DFT results

TiZrMn2O6 [R3, no. 146], under biaxial strain of +3.6% in the (0001) plane
functional: HSE
remark: not the ground state
net magnetization: 1.00 μB per atom

Zr7NbN8 [C2/m]
functional: GGA-PBEsol
⟨d_NN⟩ (Zr site, 6-fold coordination): 2.265 Å

zinc-blende silicon carbide
functional: GFN1-xTB (tight binding)
calculated smallest valence-to-conduction band gap at the same k-point: 3.830 eV
measured: smallest direct gap 6.0 eV (3C, 298 K)

AlGaSb2 [Cm, no. 8], under +2.25% shear between [100] and [010]
functional: MACE-MPA-0 (machine-learned potential)
strain energy: 0.917 meV/atom
shearing stress (τ): 0.544 GPa

Ti3AlN [Pm-3m]
functional: r²SCAN
lowest zone-centre optic mode frequency (negative when imaginary): 145.2 cm^-1

CsCl-type cesium auride [Pm-3m, no. 221], ε_[110] = +2%, uniaxial
functional: GGA-PBE
V/N: 42.2 Å³/atom
measured: unstrained CsAu (Pm-3m): volume 38.60 Å³/atom (293 K, diffraction)

SnSiO4 [Cmmm, no. 65]
functional: GGA-PBEsol
longest O–neighbour distance in the first coordination sphere: 2.279 Å

W2Mo [P-3m1], -0.75% biaxial strain in the (0001) plane
functional: PET-MAD-S 1.6 (machine-learned potential)
V/N: 15.7 Å³/atom

BaCuB2O5 [C2], +4.5% biaxial strain in the (001) plane
functional: SCAN
maximum atom-resolved spin moment: 0.691 Bohr magnetons

hafnium carbide [P63mc, no. 186], under biaxial strain of -1% in the (0001) plane
functional: GGA-PBE
V/N: 15.7 Å³/atom

K3NaTe2O6 [P-3], -1.2% biaxial strain in the (0001) plane
functional: r²SCAN+D4
CBM effective mass: 1.17 mₑ

distrontium cuprate [Immm, no. 71], ε_[010] = -1.5%, uniaxial
functional: SevenNet-0 (machine-learned potential)
strain energy: 1.434 meV/atom
uniaxial stress (tension positive): -2.062 GPa

Pb3Ti2SnO9 [Pm], +0.8% uniaxial strain along [010]
functional: GGA-PBE
V/N: 14.6 Å³/atom

PdAuMn2 [Pmmm, no. 47]
functional: optB86b-vdW
net magnetization: 0.00 μB per atom

copper scandium oxide [P4/mmm, no. 123]
functional: PBEsol+U
DOS within ~0.2 eV of E_F: 0.267 states/eV per atom
average electron speed at the Fermi level: 5.290 10⁵ m/s

CoFeGeSi [P21, no. 4], under biaxial strain of +1.5% in the (001) plane
functional: GGA-PBE
remark: doubtful
DOS within ~0.2 eV of E_F: 0.350 states/eV per atom
electron spin polarization in an energy window around E_F: -47.29 %